Calculated properties

formula, space group, theory, V/N [Å3/atom], expt.
Sc4NiAg3, P4/mmm, r²SCAN, 18.8, -
CsFeMo2O8, P-3m1, r²SCAN+U, 19.0, -
Y3Ir3Si, C2/m, r²SCAN, 20.3, -
AgCdPuO5, C2/c, r²SCAN+U, 16.1, -
MnRh2Te4, Fd-3m, r²SCAN+rVV10, 25.1, -
V6MoAl, Amm2, r²SCAN, 13.7, -
NaLiSnO3, C2/m, r²SCAN, 11.0, -
Y2Pd4Zn5, Fmmm, r²SCAN, 17.8, -
FeNb2VSe10, Pm, r²SCAN+rVV10, 21.7, -
Na2SbO(OH)5, P-1, r²SCAN, 9.4, -
CsNaSnF6, P312, r²SCAN, 20.5, CsNaSnF6 (Pbcn): volume = 17.40 Å³/atom (diffraction)
Na2Cu2CrTe4, C2/m, r²SCAN, 24.6, -
Co3NiP2, Pmc21, r²SCAN, 10.6, -
CaMg2Zn6, Immm, r²SCAN, 18.4, -
BaAmCl6, R-3, r²SCAN+rVV10, 31.6, -
MgAu3In, Cm, r²SCAN, 18.4, -
Rh2InSi, P4/mmm, r²SCAN, 14.6, -
NaPtAtO6, P312, r²SCAN, 13.8, -
Sr3LaCr2Mo2O12, Pm, r²SCAN+U, 12.2, -
BaSr2LaIr, P4/mmm, r²SCAN, 42.4, -
RbAgPo, P63/mmc, r²SCAN+rVV10, 35.6, -
AuSbS2, R-3m, r²SCAN+rVV10, 26.2, -
Na2LaAcS4, P2/m, r²SCAN+rVV10, 26.0, -
ScPSe2S2, P-1, r²SCAN+rVV10, 24.0, -
Ag2Mo3OSe6, P-62m, r²SCAN, 19.6, -
Sr(AsF3)(AsF6)2, P212121, r²SCAN, 16.4, -
Sc4C2SbSe, P-6m2, r²SCAN, 17.2, -
Cs2Li3GaS4, Ibam, r²SCAN, 23.8, -
Lu3NiGa5, P-62m, r²SCAN, 17.9, -
Li(NH3)2Br, C2/c, r²SCAN+rVV10, 11.5, -
P4O6, P21/m, r²SCAN+rVV10, 14.9, volume = 16.60 Å³/atom (diffraction)
La3AgAl2, P4/mmm, r²SCAN, 27.7, -